Simulation summary

Ca4AsTe2Cl (I4/mmm) by PBEsol => calculated smallest direct gap 1.369 eV
Ag2TiF6 (P-31m) by HSE06 => calculated smallest direct gap 4.721 eV
CrVO4-type GaPO4 (Cmcm) by LC-ωPBE => calculated smallest direct gap 11.49 eV [observed: GaPO4 (P3121): band gap = 7.1 eV]
BaNa2HfSe3S (Cm) by DD-RSH-CAM => calculated smallest direct gap 3.732 eV
Zn2OCl2 (P-3m1) by LDA => calculated smallest direct gap 1.827 eV
K2NaNbO8 (I-42m) by r2SCAN => calculated smallest direct gap 3.425 eV
SiCN2 (Pmn21) by r2SCAN+D3(BJ)-ATM => calculated smallest direct gap 2.683 eV
Ba2MgH6 (P-3m1) by DD-PBE0 => calculated smallest direct gap 4.531 eV
MgCd3O4 (P-43m) by LAK => calculated smallest direct gap 0.987 eV
half-Heusler lithium zinc arsenide by LDA => calculated smallest direct gap 0.789 eV [observed: band gap = 1.5 eV (direct)]
BaCaPtO3 (C2/m) by HSE06 => calculated smallest direct gap 2.173 eV
Ba2La2O2S3 (C2/m), cell parameters taken from Sr2La2O2S3 by HISS => calculated smallest direct gap 3.702 eV
Cd2Zn4SOTe4 (C2) by M05-2X => calculated smallest direct gap 3.313 eV
Na2TlPSe4 (I-42m), under 6 GPa pressure by r2SCAN+SOC => calculated smallest direct gap 2.082 eV
Cd3Hg2S2Te3 (Imm2) by HSE06 => calculated smallest direct gap 0.628 eV, hole mass (harmonic mean over directions) 0.369 m_e
SrNbOsGa (F-43m) by HSE06 => calculated smallest direct gap 1.104 eV